Computed values

r2SCAN+SOC run on orthorhombic Pt-Al compound Pt5Al3 [No. 65] finished: cell volume per atom = 14.5 Å^3/atom
PET-MAD-S 1.6 (machine-learned potential) run on Ga6AlN6As [R3m], at 2 GPa finished: cell volume per atom = 12.3 Å^3/atom
MACE-MPA-0 (machine-learned potential) run on InGa3P2Sb2 [Cmm2] finished: cell volume per atom = 26.5 Å^3/atom
r2SCAN+D3(BJ) run on triclinic C7H9NO2Se [No. 1] (remark: doubtful: the cell isn't fully relaxed) finished: cell volume per atom = 9.7 Å^3/atom
r2SCAN run on orthorhombic Pt-Cu compound Pt2Cu7 [No. 71] finished: cell volume per atom = 12.5 Å^3/atom
r2SCAN run on monoclinic Hg2Ge2PAs3 [No. 5], +0.5% (001) biaxial strain finished: cell volume per atom = 24.8 Å^3/atom
PET-OMat-S+D3(BJ) (machine-learned potential) run on wurtzite InAs [No. 186] finished: cell volume per atom = 28.6 Å^3/atom; vs experiment: InAs (F-43m): volume = 27.79 Å³/atom (diffraction)
PET-OMat-S (machine-learned potential) run on tetragonal Ta-Au compound Ta2Au [No. 139] finished: cell volume per atom = 17.9 Å^3/atom
r2SCAN run on orthorhombic Sc-Zn-Co-Ga compound Sc2ZnCoGa4 [No. 38] finished: cell volume per atom = 15.9 Å^3/atom
r2SCAN+rVV10 run on monoclinic TaSn2PtS8 (tantalum tin platinum sulfide) [No. 10] finished: cell volume per atom = 21.5 Å^3/atom
r2SCAN run on cubic Hf-Zn compound HfZn7 [No. 225] finished: cell volume per atom = 15.7 Å^3/atom
PET-OMat-S+D3(BJ) (machine-learned potential) run on monoclinic HfSSe [No. 12] finished: cell volume per atom = 23.0 Å^3/atom
PET-OMAD-S (machine-learned potential) run on tetragonal Ca4PS2Cl [No. 139] finished: cell volume per atom = 23.0 Å^3/atom
PBEsol run on orthorhombic Nb2O5 (niobium oxide) [No. 51] finished: cell volume per atom = 12.4 Å^3/atom; vs experiment: Nb2O5 (C2/c): volume = 11.91 Å³/atom (diffraction)
SevenNet-l3i5 (machine-learned potential) run on monoclinic Na3RuF7 (sodium ruthenium fluoride) [No. 8] finished: cell volume per atom = 14.4 Å^3/atom
MS0 run on cubic Sc-Ag-Li compound ScAgLi2 [No. 225] finished: cell volume per atom = 17.0 Å^3/atom
r2SCAN run on cubic SnTe, ε_[001] = -0.8%, uniaxial finished: cell volume per atom = 32.1 Å^3/atom; vs experiment: unstrained SnTe (Fm-3m): volume = 31.55 Å³/atom (diffraction)
Stillinger-Weber (force field) run on tetragonal CdZn3Se4 (cadmium zinc selenide) [No. 115] finished: cell volume per atom = 23.9 Å^3/atom
LDA run on orthorhombic CO2 [No. 60] finished: cell volume per atom = 12.6 Å^3/atom; vs experiment: CO2 (Pa-3): volume = 14.82 Å³/atom (150 K, diffraction)
MACE-MPA-0 (machine-learned potential) run on tetragonal HfCa3GeO7 [No. 107] finished: cell volume per atom = 13.0 Å^3/atom
vdW-DF3-opt1 run on AlZr2C MAX phase finished: cell volume per atom = 17.2 Å^3/atom
SevenNet-0 (machine-learned potential) run on monoclinic Ti-Co compound Ti3Co7 [No. 12] finished: cell volume per atom = 11.9 Å^3/atom
r2SCAN run on orthorhombic Ni-Ag compound Ni5Ag3 [No. 65] finished: cell volume per atom = 13.0 Å^3/atom
PBEsol run on tetragonal SnGe4Se3Te2 [No. 107] finished: cell volume per atom = 24.8 Å^3/atom